{"formula": "NbO4V", "sg": "Pbcn, No. 60", "xc": "DFT-PBE", "E_f [eV/atom]": -2.58}
{"formula": "N3Ti2W", "sg": "I4/mmm, No. 139", "xc": "DFT-PBEsol", "E_f [eV/atom]": -1.33}
{"formula": "Ce2O6Zr", "sg": "P-3m1, No. 164", "xc": "r²SCAN+rVV10", "remark": "doubtful: it includes the strain energy of another functional's geometry", "E_f [eV/atom]": -3.80}
{"formula": "Ge7Pb4Sn", "sg": "Cm, No. 8", "xc": "DFT-PBEsol", "E_f [eV/atom]": 0.23}
{"formula": "GeO4Zr", "sg": "Pmmn, No. 59", "xc": "DFT-r2SCAN", "remark": "doubtful: it includes the strain energy of another functional's geometry", "E_f [eV/atom]": -2.54}
{"formula": "zinc-blende CdS", "sg": "F-43m", "xc": "r²SCAN+D3(BJ)", "E_f [eV/atom]": -0.84, "experiment": "formation enthalpy -147.6 kJ/mol (powder, 298 K, oxide melt drop solution calorimetry)"}
{"formula": "Hg5MnSe2Te4", "sg": "Cm, No. 8", "xc": "revTPSS", "remark": "doubtful: it includes the strain energy of another functional's geometry", "E_f [eV/atom]": -0.13}
{"formula": "Sr2ZrTiO6", "sg": "I4/m", "xc": "DFT-r2SCAN", "E_f [eV/atom]": -3.51}